Calculated properties

* alunite (KAl3(SO4)2(OH)6): r2SCAN0, Reuss's bound, as under hydrostatic pressure bulk modulus 57 GPa
* CsCl-type TlBr (space group Pm-3m): revTPSS bulk modulus 24 GPa; vs experiment: bulk modulus 21.6 GPa
* AlTi4N3 MAX phase: MS2 bulk modulus 214 GPa; vs experiment: bulk modulus 216 GPa (powder, synchrotron X-ray diffraction in a diamond anvil cell to 55 GPa)
* CoF2 (space group P42/mnm): PBEsol bulk modulus 117 GPa; vs experiment: bulk modulus 110.41 GPa (rutile, 298 K, adiabatic, Hill average from single-crystal elastic constants, ultrasonic pulse)
* B6O (space group R-3m): HSE06+D3 bulk modulus 247 GPa; vs experiment: bulk modulus 180 GPa
* cubic BaTiO3 (space group Pm-3m): MS2 bulk modulus 179 GPa; vs experiment: bulk modulus 200 GPa (cubic perovskite)
* matlockite-type BaClF (space group P4/nmm): LAK bulk modulus 50 GPa; vs experiment: bulk modulus 45 GPa (powder, high-pressure X-ray diffraction)
* CeCu2Si2 (space group I4/mmm): RPBE bulk modulus 104 GPa; vs experiment: bulk modulus 120 GPa
* calcite CaCO3: MS2 bulk modulus 80 GPa; vs experiment: bulk modulus 74.7 GPa (adiabatic)
* uvarovite garnet Ca3Cr2Si3O12: optB88-vdW bulk modulus 153 GPa; vs experiment: bulk modulus 165.2 GPa (uvarovite)
* magnesite (MgCO3) (space group R-3c): MS2 bulk modulus 117 GPa; vs experiment: bulk modulus 117 GPa (magnesite, single crystal, high-pressure single-crystal XRD)
* tetragonal TlInSe2 (space group I4/mcm): vdW-DF-cx bulk modulus 31 GPa
* cubic ThO2: BEEF-vdW bulk modulus 181 GPa; vs experiment: bulk modulus 193 GPa (fluorite)
* wurtzite AlN: optB88-vdW bulk modulus 197 GPa; vs experiment: bulk modulus 209 GPa (wurtzite, ultrasonics)
* chalcopyrite CuInTe2: revTPSS bulk modulus 48 GPa; vs experiment: bulk modulus 45.4 GPa
* K2SO4 (space group Pnma): MS2 bulk modulus 32 GPa
* braunite (Mn7SiO12): revPBE bulk modulus 155 GPa
* Ca2CuO3 (space group Immm): PBEsol, Reuss's bound, as under hydrostatic pressure bulk modulus 117 GPa
* alpha-As2Te3: LDA, Reuss's bound, as under hydrostatic pressure bulk modulus 36 GPa; vs experiment: bulk modulus 24 GPa (powder, high-pressure X-ray diffraction)
* GdAlO3 perovskite: vdW-DF-cx bulk modulus 196 GPa; vs experiment: bulk modulus 203 GPa (perovskite, adiabatic aggregate value)
* hcp Hf: vdW-DF3-opt2 bulk modulus 114 GPa; vs experiment: bulk modulus 109 GPa
* HfGeO4 (space group I41/a): vdW-DF2 bulk modulus 193 GPa; vs experiment: bulk modulus 242 GPa (high-pressure angle-dispersive powder X-ray diffraction)
* rhombohedral Bi (space group R-3m): B3LYP bulk modulus 14 GPa; vs experiment: bulk modulus 32.7 GPa (trigonal, single crystal, 295 K, Reuss value from single-crystal elastic constants)
* Bi12TiO20 (space group I23): PBE0 bulk modulus 57 GPa
* galena (PbS) (space group Fm-3m): SCAN bulk modulus 56 GPa; vs experiment: bulk modulus 59.3 GPa (galena)
* B1 RbCl: PBE0 bulk modulus 15 GPa; vs experiment: bulk modulus 16 GPa (NaCl type)
* CsMnBr3 (space group P63/mmc): HSE06 bulk modulus 12 GPa
* BaV2O6·H2O (space group P212121): HSE06+D3 bulk modulus 37 GPa
* rock-salt CrN (space group Fm-3m): revPBE bulk modulus 236 GPa; vs experiment: bulk modulus 257 GPa (powder, 300 K, synchrotron X-ray diffraction in a large-volume press)
* rock-salt LiF: B3LYP bulk modulus 74 GPa; vs experiment: bulk modulus 70.4 GPa (298 K, ultrasonic pulse superposition)
* chalcopyrite AgGaSe2: RPBE bulk modulus 43 GPa; vs experiment: bulk modulus 59.8 GPa (chalcopyrite)
* ZnWO4 (space group P2/c): RPBE (remark: it relaxed far from the starting structure) bulk modulus 27 GPa; vs experiment: bulk modulus 153 GPa (ultrasonic velocities)